{"compound": "LaMn2F8", "space_group": "No. 121", "method": "PBE+U", "volume [Å3/atom]": 14.0}
{"compound": "MgZnSSe", "space_group": "No. 156", "method": "MACE-MPA-0 (machine-learned potential)", "volume [Å3/atom]": 23.6}
{"compound": "GeSi5", "space_group": "No. 119", "method": "DFT (PBEsol)", "volume [Å3/atom]": 20.6}
{"compound": "Sc2TlP3", "space_group": "No. 187", "system": "pressure: 5 GPa", "method": "DFT (PBEsol)", "volume [Å3/atom]": 18.9}
{"compound": "HfZr3C2N2", "space_group": "No. 8", "system": "-4.5% biaxial strain parallel to (001)", "method": "PET-OMAD-S (machine-learned potential)", "volume [Å3/atom]": 11.4}
{"compound": "FeAs", "space_group": "No. 194", "method": "PET-OMat-S (machine-learned potential)", "volume [Å3/atom]": 14.2, "observed": "FeAs (Pnma): volume 13.81 Å³/atom (diffraction)"}
{"compound": "HgZn3Se4", "space_group": "P3m1", "method": "DFT (PBEsol)", "volume [Å3/atom]": 23.9}
{"compound": "MgSnN2", "space_group": "No. 46", "method": "PBE+D3", "volume [Å3/atom]": 17.2}
{"compound": "LuInGa2O6", "space_group": "P-3m1", "method": "DFT (PBEsol)", "volume [Å3/atom]": 11.8}
{"compound": "RuPtNi2", "space_group": "No. 166", "method": "DFT (PBEsol)", "volume [Å3/atom]": 12.5}
{"compound": "BaCaSn2O6", "space_group": "No. 123", "method": "DFT (PBE)", "volume [Å3/atom]": 14.0}
{"compound": "Cd4Se3Te", "space_group": "No. 156", "method": "DFT-LDA", "volume [Å3/atom]": 29.0}
{"compound": "TiCu", "space_group": "No. 156", "method": "MACE-MPA-0 (machine-learned potential)", "volume [Å3/atom]": 14.6, "observed": "TiCu (P4/mmm): volume 14.08 Å³/atom (diffraction)"}
{"compound": "CdHg4SSe4", "space_group": "No. 44", "method": "Stillinger-Weber (force field)", "volume [Å3/atom]": 27.4}
{"compound": "InGaSeTe", "space_group": "No. 156", "method": "PET-OMAD-S+D3(BJ) (machine-learned potential)", "volume [Å3/atom]": 27.5}
{"compound": "SnHfO4", "space_group": "Cmmm", "method": "PET-OMat-S (machine-learned potential)", "volume [Å3/atom]": 12.7}
{"compound": "LaAl2Zn2", "space_group": "No. 164", "method": "SevenNet-l3i5 (machine-learned potential)", "volume [Å3/atom]": 22.5, "observed": "LaAl2Zn2 (I4/mmm): volume 20.29 Å³/atom (diffraction)"}
{"compound": "GeSiC", "space_group": "No. 156", "method": "PET-MAD-S 1.6 (machine-learned potential)", "volume [Å3/atom]": 16.2}
{"compound": "CdZn3Se3Te", "space_group": "Cm", "system": "-2.4% uniaxial strain along [010]", "method": "MACE-MPA-0 (machine-learned potential)", "volume [Å3/atom]": 26.5}
{"compound": "zinc-blende CuCl", "method": "DFT (PBE)", "volume [Å3/atom]": 20.0, "observed": "volume 19.90 Å³/atom (diffraction)"}
{"compound": "Au3Bi3In2Sn", "space_group": "P3m1", "method": "PET-OMAD-S (machine-learned potential)", "volume [Å3/atom]": 26.2}
{"compound": "Pd2Ge", "space_group": "No. 194", "method": "PET-MAD-S 1.6 (machine-learned potential)", "volume [Å3/atom]": 14.9}
{"compound": "SnGeSi4", "space_group": "P3m1", "method": "DFT (PBEsol)", "volume [Å3/atom]": 22.8}
{"compound": "LuPb2AsO6", "space_group": "No. 123", "method": "DFT (PBEsol)", "volume [Å3/atom]": 13.4}
{"compound": "HfNbTi2Si4", "space_group": "No. 47", "method": "PET-OMat-S (machine-learned potential)", "remark": "doubtful: the cell's symmetry or starting geometry may have kept it from a lower structure", "volume [Å3/atom]": 15.9}
{"compound": "ScAlO3", "space_group": "No. 12", "system": "+4.5% biaxial strain parallel to (001)", "method": "PET-OMat-S (machine-learned potential)", "volume [Å3/atom]": 12.3, "observed": "unstrained ScAlO3 (Pnma): volume 9.30 Å³/atom (diffraction)"}
{"compound": "CoPtNi2", "space_group": "P2/m", "method": "EAM (force field)", "volume [Å3/atom]": 11.6}
{"compound": "HgSiNP", "space_group": "No. 156", "system": "-1.5% uniaxial deformation along [11-20]", "method": "rSCAN", "volume [Å3/atom]": 17.1}
{"compound": "Cd3MgZn2O6", "space_group": "No. 157", "method": "r2SCAN meta-GGA", "volume [Å3/atom]": 13.9}
{"compound": "Ba2ZrSnO6", "space_group": "No. 225", "system": "-1.5% uniaxial deformation along [111]", "method": "rigid-ion Morse (force field)", "volume [Å3/atom]": 14.3}
{"compound": "Hf2ZrTiSi4", "space_group": "No. 6", "system": "+4.5% biaxial strain parallel to (001)", "method": "r2SCAN meta-GGA", "volume [Å3/atom]": 17.5}
{"compound": "NiPtF6", "space_group": "R-3", "system": "+0.75% biaxial strain in the (0001) plane", "method": "PET-OMat-S (machine-learned potential)", "volume [Å3/atom]": 12.9, "observed": "unstrained NiPtF6 (R-3): volume 12.00 Å³/atom (diffraction)"}